Formula & Symmetry & Case & Method & Remark & Computed lowest direct bandgap [eV] & experiment \\
\hline
Ga$_3$ScO$_6$ & Cm, #8 & - & HSE06 & - & 4.573 & - \\
ZrTiPb$_2$O$_6$ & P4/mcc, #124 & - & PBE0 & - & 3.911 & - \\
RuLiN & P6$_3$mc, #186 & - & PBE0 & - & 2.113 & - \\
MgZn3O4 & Cm & +1.8% shear strain between [010] and [100] & r2SCAN & - & 1.797 & Mg0.25Zn0.75O (alloy, wurtzite, P63mc): band gap = 3.8 eV (film, 300 K, optical absorption) \\
V$_2$TiBaO$_8$ & I-4m2, #119 & at p = 6 GPa & r2SCAN & - & 1.945 & - \\
TiSi$_3$O$_8$ & C2/m, #12 & - & MS2 & - & 2.188 & - \\
indium(II) selenide & I4/mcm, #140 & - & PBE & doubtful: the gap is so narrow that the bands may be crossed or inverted & 0.057 & InSe (layered): smallest direct gap = 1.42 eV (optical) \\
In$_8$Te$_3$Se$_3$S$_2$ & P3m1, #156 & - & r2SCAN+D4 & - & 0.499 & - \\
In2GaAl2P5 & R3m & +1.2% uniaxial strain along [1-100] & r2SCAN+rVV10 & - & 1.425 & - \\
Ga$_3$InSe$_3$S & P3m1, #156 & (0001) in-plane biaxial strain of +2.25% & optB88-vdW & - & 0.252 & - \\
BiSbSe$_2$Te & R3m, #160 & (0001) in-plane biaxial strain of +2.4% & B3LYP & - & 0.943 & unstrained BiSbSe2Te (tetradymite solid solution, R-3m): band gap = 0.3 eV (77 K, scanning tunneling spectroscopy) \\
BiCuK$_2$Cl$_6$ & Fm-3m, #225 & - & PBE & - & 1.879 & - \\
bismuth sulphide & R-3m, #166 & with the lattice vectors of Bi$_2$Se$_3$ & PBE+D3(BJ) & - & 0.747 & Bi2S3 (Pnma): smallest direct gap = 1.7 eV (electrodeposited film) \\
GaB5N6 & P-62m & -2.4% biaxial strain in the (11-20) plane, other dimensions held & HSE06@PBE & - & 5.318 & - \\
SnAl$_6$ZnN$_8$ & Pm, #6 & - & r2SCAN+D3(BJ) & - & 2.718 & - \\
Zn5HgTe6 & P3m1 & - & GLLB-SC & - & 1.292 & - \\